Measurements on undoped LuVO4 (I41/amd) find a band gap of 3.87 eV (luminescence excitation spectra). r2SCAN meta-GGA gives substitutional Pt on the vanadium site (Pt_V) in scheelite-type lutetium orthovanadate [I41/a] (sublattice concentration 1/4) a computed widest band gap in the vicinity of the Fermi level of 1.017 eV and a computed electronic gap between occupied and empty levels of 0.236 eV.

DFT-LDA predicts that a neutral Zn interstitial in ScNiZn3 [Pm-3m] (30-atom cell, from the pure elements) (remark: doubtful: it includes the strain energy of another functional's geometry) has an E_f of 0.6 eV.